Simulation summary

Q: What does DFT (r2SCAN) give for EuGe2-type barium silicide?
A: The atomic volume is 26 Å3/atom.
In the lab, it shows a volume of 25.20 Å³/atom (diffraction).

Q: What does PBE+U give for NaMnTi2F11 [C2/m]?
A: The atomic volume is 14 Å3/atom.

Task: estimate the DFT-PBEsol result for Cd₂Zn₂Se₃Te [#156].
Answer: atomic volume 27 Å3/atom

Q: What does PET-MAD-S 1.6 (machine-learned potential) give for gold diantimonide [#225]?
A: The atomic volume is 26 Å3/atom.
In experiments on AuSb2 (Fm-3m), the volume is 24.57 Å³/atom (diffraction).

Task: estimate the CHGNet 0.3.0 (machine-learned potential) result for MoZrP [#189] (biaxial ε_∥ = +0.8%, (0001) plane).
Answer: atomic volume 16 Å3/atom

Task: estimate the DFT-PBEsol result for GeC₇ [#215] (biaxial ε_∥ = -0.5%, (001) plane).
Answer: atomic volume 7 Å3/atom

Q: What does SevenNet-0 (machine-learned potential) give for ZnEu₂Se₃ [#139]?
A: The atomic volume is 26 Å3/atom.

Task: estimate the TPSS result for ideal β-cristobalite GeO2 [Fd-3m].
Answer: atomic volume 21 Å3/atom
Experimentally, GeO2 (P42/mnm) has a volume of 9.22 Å³/atom (diffraction).